[r²SCAN+D3(BJ)-ATM] monoclinic In3Al2AsN2P2 (space group Cm): formation energy per atom = -0.40 eV per atom
[PBEsol] ZrAuCd4 (space group P6/mmm), on the lattice of ZrAuZn4: lowest Γ-point phonon frequency excluding acoustic modes (imaginary reported as negative) = -71.12 cm⁻¹
[LDA] trigonal SrBePH (space group P3m1): mean atomic volume = 14.3 Å³/atom
[LDA] tetragonal Ga4AlAs5 (space group I-4) (remark: doubtful: it includes the strain energy of another functional's geometry): formation energy per atom = -0.36 eV per atom
[BEEF-vdW] orthorhombic TaNb2Ag6In3 (space group Cmmm): formation energy per atom = 0.23 eV per atom
[MACE-MPA-0 (machine-learned potential)] rhombohedral Cd4SSe2Te (space group R3m): formation energy per atom = -0.58 eV per atom
[r2SCAN] tetragonal RbCsS (space group P4/nmm): formation energy per atom = -1.13 eV per atom
[HISS] trigonal BeZn2S3 (space group P3m1), under 1 GPa pressure: calculated E_g = 4.40 eV
[optB88-vdW] 3R-tantalum disulfide, -3% uniaxial strain parallel to [0001]: lowest Γ-point phonon frequency excluding acoustic modes (imaginary reported as negative) = 225.3 cm⁻¹
[LDA] monoclinic La2ScSbTe6 (space group Cm): CBM effective mass = 0.69 m₀
[LDA] hexagonal NiVP2 (space group P6_3/mmc): mean atomic volume = 12.3 Å³/atom
[PBEsol] Nb2CuSn (space group P4/mmm): lowest Γ-point phonon frequency excluding acoustic modes (imaginary reported as negative) = 126.9 cm⁻¹, phonon-limited in-plane resistivity ρ_ab at room temperature = 14.76 μΩ cm, phonon-limited electrical resistivity ρ_c at room temperature = 18.24 μΩ cm, electron mean free path (EMFP) at room temperature = 8.657 nm
[MACE-MPA-0 (machine-learned potential)] cubic In2Ge2S7 (space group Fd-3m): formation energy per atom = -0.14 eV per atom
[MS1] rhombohedral CsCd2BO3Cl2 (space group R32): CBM effective mass = 0.55 m₀
[PBEsol] tetragonal HfZrC2 (space group P4/mmm): bulk elastic modulus = 246 GPa
[MS1] cubic ZrCo5 (space group F-43m): mean atomic volume = 12.7 Å³/atom
[r2SCAN] rock-salt calcium selenide (space group Fm-3m): unit-cell edge length a = 5.943 Å, mass density = 3.767 g cm⁻³, mean distance to the closest neighbouring atom = 2.972 Å, average nearest-neighbor distance around Ca (CN = 6) = 2.972 Å [measured: a = 5.92 Å (cF8), density = 3.77 g/cm³ (B1)]
[Tersoff (force field)] rhombohedral Ge3Si11 (space group R3m), +2.4% [1-100] uniaxial strain, lateral dimensions fixed (remark: without LO-TO splitting): highest Γ-point phonon frequency = 510 cm⁻¹
[PBEsol] monoclinic MgCd2AsClI2 (space group Pm): bulk elastic modulus = 19 GPa
[HSEsol] trigonal MgMn2P2 (space group P-3m1) (remark: doubtful): bulk elastic modulus = 70 GPa
[mBEEF] Ta2TiCo9 (space group P-3m1), +3% biaxial strain in the (0001) plane, other dimensions held: electronic DOS in a window of about ±0.4 eV centered on the Fermi energy = 0.793 states/eV per atom
[r2SCAN] tetragonal CuPS3 (space group P4_2/mnm) (remark: without LO-TO splitting): highest Γ-point phonon frequency = 571 cm⁻¹
[PBEsol] tetragonal Na2CuTaS4 (space group I-42m): ε(0) = 8.7
[PBEsol] AlB2-type ZrB2 (space group P6/mmm), +1% biaxial strain in the (10-10) plane, other dimensions held: lowest Γ-point phonon frequency excluding acoustic modes (imaginary reported as negative) = 443.6 cm⁻¹
[r2SCAN] monoclinic gallium oxide, +3% isotropic strain within the (010) plane: unit-cell edge length a = 12.65 Å, lattice parameter b = 2.999 Å, lattice constant c = 6.002 Å, mass density = 5.629 g cm⁻³, mean distance to the closest neighbouring atom = 1.889 Å, shortest O nearest-neighbour distance = 1.848 Å [measured: Ga2O3 (monoclinic beta, C2/m): a = 12.219, b = 3.04, c = 5.805 Å (ceramic, powder XRD, on the paper's own axes); unstrained Ga2O3 (beta, C2/m): density = 5.88 g/cm³]
[PBEsol] tetragonal SrPtGe3 (space group I4mm): electronic DOS in a window of about ±0.2 eV centered on the Fermi energy = 0.324 states/eV per atom, Drude plasma energy ħω_p averaged over directions = 4.726 eV, in-plane Drude plasma frequency = 5.000 eV, Drude plasma energy ħω_p along the c axis = 4.124 eV, ρ_0λ averaged over transport directions = 17.59 10⁻¹⁶ Ω m², in-plane ρλ product = 16.37 10⁻¹⁶ Ω m²
[MACE-MPA-0 (machine-learned potential)] cubic Mn2CoSn (space group F-43m), -1.2% uniaxial strain parallel to [111]: energy relative to the unstrained structure = 1.574 meV/atom, uniaxial stress (tension positive) = -3.112 GPa
[r²SCAN+SOC] Heusler TiRu2Al (space group Fm-3m): mean atomic volume = 13.9 Å³/atom
[HSE06] tetragonal Mg2ScPd3 (space group P4/mmm), +3% uniaxial strain parallel to [110]: electronic DOS in a window of about ±0.2 eV centered on the Fermi energy = 0.270 states/eV per atom, uniaxial stress (tension positive) = 4.729 GPa
[HISS] tetragonal PbZnTe2 (space group P-4m2), cell parameters taken from HgZnTe2: calculated smallest direct gap = 1.148 eV
[SCAN+rVV10] trigonal LaScPt2Ga2 (space group P-3m1): mean atomic volume = 19.4 Å³/atom
[HSE06] cubic TiPtSi (space group F-43m), +1% isotropic strain within the (001) plane: calculated E_g = 1.53 eV